Within HISS, monoclinic barium cadmium phosphide Ba$_3$Cd$_2$P$_4$ in C2/m is found to have an average volume per atom of 26.1 Å³/atom.
tetragonal lanthanum silver selenide La$_5$AgSe$_8$ in I$\bar{4}$ was studied in BEEF-vdW, where its average volume per atom equals 27.3 Å³/atom.
TlInF2 in Amm2 was studied in optB88-vdW, where its average volume per atom equals 22.5 Å³/atom.
V6CSb in R-3 was studied in HISS, where its average volume per atom equals 12.8 Å³/atom.
Within PET-OMAD-S+D3(BJ) (machine-learned potential), monoclinic SbSe$_2$ in C2/m ((001)-plane biaxial strain: -1%) is found to have an average volume per atom of 24.0 Å³/atom.
trigonal VTi$_2$Si$_3$C$_6$ in P3m1 ([11$\bar{2}$0] axis strained uniaxially by +1%) was studied in r2SCAN meta-GGA, where its average volume per atom equals 11.5 Å³/atom.
rhombohedral SnSb$_2$Te$_4$ in R$\bar{3}$m ([1$\bar{1}$00] axis strained uniaxially by -1.5%) was studied in rev-vdW-DF2, where its average volume per atom equals 32.4 Å³/atom. Experimentally, unstrained SnSb2Te4 (R-3m) has a volume of 31.94 Å³/atom (diffraction).
Within r2SCAN meta-GGA, orthorhombic niobium antimonide Nb$_5$Sb in Cmmm is found to have an average volume per atom of 18.5 Å³/atom.
Within r2SCAN meta-GGA, tetragonal manganese gallium germanide Mn$_5$Ga$_2$Ge in I$\bar{4}$m2 ((001)-plane biaxial strain: +1%) (remark: not the ground state) is found to have an average volume per atom of 14.1 Å³/atom.
ZnGa2Se4 in Fd-3m (-3% uniaxial strain along [110]) was studied in r2SCAN meta-GGA, where its average volume per atom equals 21.6 Å³/atom.
Within r2SCAN meta-GGA, orthorhombic LiMgLa$_2$Co$_2$Si$_4$ in C222 is found to have an average volume per atom of 18.3 Å³/atom.
tetragonal Ca-Ag-Al compound Ca$_5$Ag$_4$Al in P4/mmm was studied in PET-OMAD-S (machine-learned potential), where its average volume per atom equals 24.3 Å³/atom.